First-principles data

AuGaZr, slab model of the (11-20) surface, about 9 Å thick, with Cu for the outermost Au by HSE06 -> density of states within about 0.2 eV of the Fermi energy 0.550 states/eV per atom
GePdPt (I-4m2, No. 119), (100) surface plane, 4.0 Å film by HSE06 (remark: doubtful) -> density of states within about 0.2 eV of the Fermi energy 0.402 states/eV per atom
Al₆Ni (R-3, No. 148), (0001) surface plane, 11.2 Å film by r2SCAN+rVV10 (remark: doubtful) -> density of states within about 0.2 eV of the Fermi energy 0.374 states/eV per atom
LaYBC2 (I4mm) by LDA -> density of states within about 0.2 eV of the Fermi energy 0.310 states/eV per atom
Ga₃Sr₂ (Fdd2, No. 43) by PBEsol -> density of states within about 0.2 eV of the Fermi energy 0.588 states/eV per atom, Voigt–Reuss–Hill shear modulus 23.46 GPa, E_Hill 58.98 GPa, Poisson's ratio (Hill) 0.257, polycrystalline longitudinal elastic wave velocity vl 3.780 km/s, polycrystalline shear wave velocity 2.162 km/s
PdPt₄Zr (Cmcm, No. 63), (010) surface plane, 17.8 Å film by r²SCAN -> density of states within about 0.2 eV of the Fermi energy 0.665 states/eV per atom
Fe₃Pt (R-3m, No. 166) by r²SCAN -> density of states within about 0.2 eV of the Fermi energy 0.519 states/eV per atom, mean Fermi speed 5.353 10⁵ m/s, spin polarisation in the vicinity of the Fermi level -48.47 %, highest spin moment of any atom 2.939 μB; vs observed: Fe3Pt (Pm-3m): ordered moment 2.7 μB (for Fe)
In₂Sn (C2/m, No. 12), (100) surface plane, 10.0 Å film by LDA (remark: doubtful) -> density of states within about 0.2 eV of the Fermi energy 0.460 states/eV per atom
AlAuNb (I4mm, No. 107), (110) surface plane, 8.4 Å film by r2SCAN+SOC -> density of states within about 0.2 eV of the Fermi energy 0.528 states/eV per atom
Au₄MgTi (Cmmm, No. 65), (010) surface plane, 17.2 Å film by WC -> density of states within about 0.2 eV of the Fermi energy 0.576 states/eV per atom
NbS₆Sn₂ (P-31m, No. 162) by LDA -> density of states within about 0.2 eV of the Fermi energy 0.238 states/eV per atom
V₄W (R-3m, No. 166), (10-11) surface plane, 10.6 Å film by r²SCAN -> density of states within about 0.2 eV of the Fermi energy 1.234 states/eV per atom
FeS₆Ta₂ (C2/m, No. 12) by SCAN+rVV10 -> density of states within about 0.2 eV of the Fermi energy 0.150 states/eV per atom, spin polarisation in the vicinity of the Fermi level -23.77 %, highest spin moment of any atom 2.362 μB
BiC₂InNb₄ (P-6m2, No. 187), (11-20) surface plane, 4.9 Å film by PBEsol -> density of states within about 0.2 eV of the Fermi energy 0.653 states/eV per atom
Heusler Ni₂SnZr by PBEsol -> density of states within about 0.2 eV of the Fermi energy 0.574 states/eV per atom, mean Fermi speed 3.675 10⁵ m/s
silver (Ag), (311) surface plane, 8.6 Å film by HISS -> density of states within about 0.2 eV of the Fermi energy 0.248 states/eV per atom